compound & space group & system & functional & remark & result & experiment \\
\hline
trigonal Mn2MgP2 & P-3m1 & - & HSE06 & doubtful & lowest ω_opt(Γ) (< 0 if imaginary) 124.3 1/cm & - \\
tetragonal CuNa2RbO2 & I4/mmm & - & PBEsol & - & lowest ω_opt(Γ) (< 0 if imaginary) 48.88 1/cm; orientationally averaged electronic relative permittivity ε_r,∞ 3.595; mean long-wavelength refractive index 1.896; birefringence (n_e − n_o) 0.053 & - \\
trigonal ordered Hg0.125Zn0.875Te & P3m1 & - & PET-MAD-S 1.6 (machine-learned potential) & - & lowest ω_opt(Γ) (< 0 if imaginary) 17.90 1/cm; average κ_L at room temperature 4.624 W/mK; κ_L perpendicular to c at room temperature 5.682 W/mK; c-axis component of the lattice thermal conductivity tensor at room temperature 2.507 W/mK; Tr(κ_L)/3 at room temperature with zero isotopic mass variance 4.781 W/mK & - \\
tetragonal SnHgN2 & I-42d & on the lattice of CdSnN2 & PET-OMat-S (machine-learned potential) & - & lowest ω_opt(Γ) (< 0 if imaginary) 57.72 1/cm & - \\
orthorhombic ordered EuMgSi0.5Ge0.5 & Pmc21 & - & PBEsol & - & lowest ω_opt(Γ) (< 0 if imaginary) 65.20 1/cm & - \\
tetragonal Al2RuCa & P4/mmm & - & HSE06 & - & lowest ω_opt(Γ) (< 0 if imaginary) 149.7 1/cm & - \\
hexagonal Hf2GeN & P63/mmc & - & r2SCAN & - & lowest ω_opt(Γ) (< 0 if imaginary) 63.83 1/cm & - \\
hexagonal BaF2 & P-62m & - & r2SCAN & - & lowest ω_opt(Γ) (< 0 if imaginary) 47.17 1/cm; orientationally averaged electronic relative permittivity ε_r,∞ 2.469; mean long-wavelength refractive index 1.571; birefringence (n_e − n_o) -0.013 & BaF2 (Fm-3m): electronic permittivity = 2.18, refractive index = 1.5 (rounded value) \\
orthorhombic B6NP5 & Pmm2 & - & PBEsol & - & lowest ω_opt(Γ) (< 0 if imaginary) 200.8 1/cm & - \\
Ti2Ni2GeSi & R3m & on the lattice of Ti2Pt2GeSi & r2SCAN & - & lowest ω_opt(Γ) (< 0 if imaginary) 79.10 1/cm & - \\
La2PdSi3 & Pmm2 & +3% biaxial strain in the (001) plane, other dimensions held & r2SCAN & - & lowest ω_opt(Γ) (< 0 if imaginary) 77.93 1/cm & - \\
cubic Ag5Sr & F-43m & on the lattice of CaAg5 & PBEsol & - & lowest ω_opt(Γ) (< 0 if imaginary) 59.60 1/cm & - \\
SrThCl6 & R-3 & - & PBEsol & - & lowest ω_opt(Γ) (< 0 if imaginary) 48.02 1/cm; orientationally averaged electronic relative permittivity ε_r,∞ 2.951; mean long-wavelength refractive index 1.718; birefringence (n_e − n_o) 0.012 & - \\
AgLi4NBr2 & R-3m & - & r2SCAN & - & lowest ω_opt(Γ) (< 0 if imaginary) 53.18 1/cm & - \\
trigonal PtVS3Te & P3m1 & on the lattice of SnPtS3Te & r2SCAN+rVV10 & - & lowest ω_opt(Γ) (< 0 if imaginary) -30.41 1/cm & - \\
CrB-type ZrSi & - & - & HSE06 & - & lowest ω_opt(Γ) (< 0 if imaginary) 161.4 1/cm & - \\
orthorhombic MoTi5 & Cmmm & on the lattice of V5Mo & HSE06 & - & lowest ω_opt(Γ) (< 0 if imaginary) 78.54 1/cm & - \\
CdGeAsSb & Cc & +2% biaxial strain in the (100) plane & PET-OMat-S (machine-learned potential) & - & lowest ω_opt(Γ) (< 0 if imaginary) 38.59 1/cm & - \\
MoSi2-type ZnTi2 & I4/mmm & - & HSE06 & - & lowest ω_opt(Γ) (< 0 if imaginary) 195.4 1/cm & - \\
hexagonal Ni2La2GeAs & P-6m2 & - & HSE06 & - & lowest ω_opt(Γ) (< 0 if imaginary) 78.41 1/cm & - \\
hexagonal Ag3Cd2Sr & P6/mmm & - & PBEsol & - & lowest ω_opt(Γ) (< 0 if imaginary) 20.47 1/cm; phonon contribution to the basal-plane electrical resistivity at room temperature 13.25 micro-ohm cm; e-ph resistivity at room temperature (I ∥ c) 6.491 micro-ohm cm; EPC constant λ 0.319; mean free path of electrons at room temperature 13.61 nm & - \\
HfSiO4 & I41/amd & -1% uniaxial strain along [110] & PBEsol & - & lowest ω_opt(Γ) (< 0 if imaginary) 132.3 1/cm; average κ_L at room temperature 19.48 W/mK; κ_L perpendicular to c at room temperature 18.99 W/mK; c-axis component of the lattice thermal conductivity tensor at room temperature 20.46 W/mK; Tr(κ_L)/3 at room temperature with zero isotopic mass variance 19.60 W/mK & unstrained HfSiO4 (I41/amd): thermal conductivity = 11 W/(m K) (polycrystal, 295 K), thermal conductivity = 13.3 W/(m K) (polycrystal, 97.6% dense, 303 K, laser flash and hot disk) \\
D03 GaFe3 & - & - & HSE12s & doubtful: the run may have ended in a false, metastable or unconverged electronic or spin state & lowest ω_opt(Γ) (< 0 if imaginary) -346.1 1/cm & - \\
rutile SnO2 & P42/mnm & -3.6% biaxial strain in the (100) plane, other dimensions held & rigid-ion Morse (force field) & - & lowest ω_opt(Γ) (< 0 if imaginary) 135.6 1/cm & - \\
tetragonal Al3AgSb2Te2 & P-4m2 & - & r2SCAN & - & lowest ω_opt(Γ) (< 0 if imaginary) 34.18 1/cm; average κ_L at room temperature 3.954 W/mK; κ_L perpendicular to c at room temperature 5.106 W/mK; c-axis component of the lattice thermal conductivity tensor at room temperature 1.652 W/mK; Tr(κ_L)/3 at room temperature with zero isotopic mass variance 3.998 W/mK & - \\
rhombohedral CaMgO2 & R-3m & - & PBEsol & - & lowest ω_opt(Γ) (< 0 if imaginary) 208.0 1/cm; orientationally averaged electronic relative permittivity ε_r,∞ 3.684; mean long-wavelength refractive index 1.919; birefringence (n_e − n_o) -0.005 & - \\
tetragonal IrZn3 & I4/mmm & on the lattice of Zn3Al & PBEsol & - & lowest ω_opt(Γ) (< 0 if imaginary) 82.18 1/cm; phonon contribution to the basal-plane electrical resistivity at room temperature 24.92 micro-ohm cm; e-ph resistivity at room temperature (I ∥ c) 19.07 micro-ohm cm; EPC constant λ 0.663; mean free path of electrons at room temperature 5.154 nm & - \\
tetragonal AuHf & P4/nmm & - & PET-OMat-S (machine-learned potential) & - & lowest ω_opt(Γ) (< 0 if imaginary) 92.81 1/cm & - \\
stannite-type ZnCu2SiTe4 & - & +2.4% biaxial strain in the (100) plane & LDA & - & lowest ω_opt(Γ) (< 0 if imaginary) 48.98 1/cm & - \\
Ge5SSe2Te2 & R3m & +2% biaxial strain in the (0001) plane, other dimensions held & PBEsol & - & lowest ω_opt(Γ) (< 0 if imaginary) 25.70 1/cm & - \\
tetragonal AlGaBeTe4 & I-4 & +1.6% biaxial strain in the (001) plane, other dimensions held & r2SCAN & - & lowest ω_opt(Γ) (< 0 if imaginary) 72.93 1/cm & - \\
orthorhombic La2Si & Cmcm & - & PBEsol & - & lowest ω_opt(Γ) (< 0 if imaginary) 18.27 1/cm & - \\